Simulation summary

formula	space group	experiment	method	volume [Å³ per atom]
HfZr3Al2C2	#156	-	GGA-PBEsol	16.8
SrZn5	#191	SrZn5 (Pnma): volume 19.59 Å³/atom (diffraction)	r²SCAN	18.2